HSE06 run on Hf3NbV8 [Cm], neutral H interstitial, 36-atom cell, from the pure elements (remark: doubtful: it includes the strain energy of another functional's geometry) finished: formation energy = -1.65 eV
r2SCAN+D3(BJ) run on 4H-plumbous iodide [P6_3mc, no. 186], freestanding sheet, 3 layers finished: E_vac − E_VBM = 6.52 eV
HSEsol run on SrCF [C2/m, no. 12] finished: average electron effective mass = 0.82 m_e
SevenNet-l3i5 (machine-learned potential) run on CsRbO [R3m] (remark: without LO-TO splitting) finished: top zone-centre optical mode = 233 cm⁻¹
PBEsol run on TaNbNi2Al4 [Cm, no. 8] finished: bulk modulus K = 152 GPa
TM run on K3Ag3As2 [R-3m, no. 166] finished: atomic volume = 26.5 Å³/atom; vs experiment: volume = 27.64 Å³/atom (diffraction)
r2SCAN run on CoPd2 [I4/mmm], (001) surface, 16.6 Å film finished: nearest-neighbor distance averaged over all atoms = 2.610 Å, height difference between the highest and lowest nuclei in the film = 14.85 Å, shortest interatomic contact = 2.591 Å
HSE06 run on LaZnAl [Pnma] finished: N(E) within ~0.4 eV of E_F = 0.395 states/eV per atom
HSE06+D3 run on ZrS2I2 [C2/m], sheet, 1 layer finished: E_vac − E_VBM = 6.73 eV
r2SCAN+D3(BJ) run on NbNiTe5 [Cmcm, no. 63], freestanding sheet, 1 layer finished: nearest-neighbor distance averaged over all atoms = 2.646 Å, distance between the outermost atomic planes = 4.439 Å, unit cell dimension a = 3.690 Å, unit-cell edge length b = 14.97 Å
PBEsol run on Rb2LiCrBr6 [P-3m1] finished: atomic volume = 29.1 Å³/atom
HSE06 run on (10-10) Zr2V3Ir surface [P6_3/mmc, no. 194], 13.3 Å film finished: N(E) within ~0.2 eV of E_F = 0.765 states/eV per atom
PBEsol run on GaAl2PSb2 [Imm2, no. 44] finished: atomic volume = 25.8 Å³/atom
HSE06 run on Y5BiSc2O12 [P1, no. 1] finished: median optical transition energy E_med = 9.366 eV
HSE06 run on Y2Ga3ScN6 [C2] finished: atomic volume = 11.5 Å³/atom
HISS run on GaAl4PSb4 [Imm2, no. 44] finished: calculated direct gap E_g,dir = 1.415 eV, hole effective mass m_h* harmonically averaged over directions = 0.307 m_e
PBEsol run on BaCaSrFeO6 [I-4, no. 82] (remark: doubtful) finished: net magnetization = 0.40 μB per atom
TM run on ScAlV2O8 [I-4m2, no. 119] finished: hole effective mass m_h* harmonically averaged over directions = 2.442 m_e
rSCAN run on La2Pd5Pt3Al6 [Pm, no. 6] finished: N(E) within ~0.4 eV of E_F = 0.436 states/eV per atom
HISS run on (1 1 0) Nb5Ru surface [P4/mmm, no. 123], 6.8 Å film finished: calculated band gap = 0.00 eV
HSE12s run on HfTi5Nb2N8 [I4/mmm], Fe substituting for Ti (site 1 of 2), 10% Fe (remark: doubtful: the cells may be in different spin or electronic states, so their differences needn't come from the stated change) finished: N(E) within ~0.4 eV of E_F = 0.318 states/eV per atom, spin polarisation near the Fermi level = -3.38 %, total magnetization of the cell = 3.202 μ_B
SevenNet-0 (machine-learned potential) run on GdSeO3Cl [Pnma, no. 62], O-site F (2-fold site), 1 in 12 finished: substitution energy = -0.50 eV
r2SCAN run on Mg3HfMn2N6 [C2/m, no. 12] (remark: not the ground state) finished: calculated band gap = 0.78 eV
r2SCAN run on (0 1 0) In3AsS3 surface [Cm, no. 8], 4.0 Å film (remark: doubtful) finished: CBM depth below vacuum = 4.22 eV
BEEF-vdW run on Be2Zn2Te3S [Cm, no. 8] finished: atomic volume = 24.2 Å³/atom
MGGAC run on Sc3Si [Pnma, no. 62], neutral vacancy on the Sc sublattice (3-fold site), 32-atom cell finished: N(E) within ~0.4 eV of E_F = 0.967 states/eV per atom
r2SCAN+D3(BJ)-ATM run on (11-20) Hf4C2SbAs surface [P-6m2, no. 187], 5.1 Å film (remark: doubtful: it includes the strain energy of another functional's geometry) finished: specific surface energy = 2.23 J/m²
PBEsol run on CoPt5Cu4 [P4/mmm, no. 123] finished: bulk modulus K = 232 GPa
r2SCAN run on wurtzite zinc monoselenide, Zn-site Ta, 6.25% Ta finished: unit cell dimension a = 4.028 Å, c-axis length = 6.579 Å, average distance from the impurity site to the 4 nearest atoms = 2.575 Å, relative change in volume per atom = 1.254 %
HSE06 run on (1 0 0) Na2SrCoO4 surface [I-4, no. 82], 5.7 Å film finished: E_vac − E_VBM = 6.20 eV
r2SCAN+rVV10 run on (10-10) Nb2V3Al surface [P6_3/mmc, no. 194], 8.4 Å film finished: N(E) within ~0.2 eV of E_F = 1.133 states/eV per atom
r2SCAN run on Ba2Au3Sn4As [P-4m2, no. 115], neutral interstitial Au, 30-atom cell finished: N(E) within ~0.4 eV of E_F = 0.338 states/eV per atom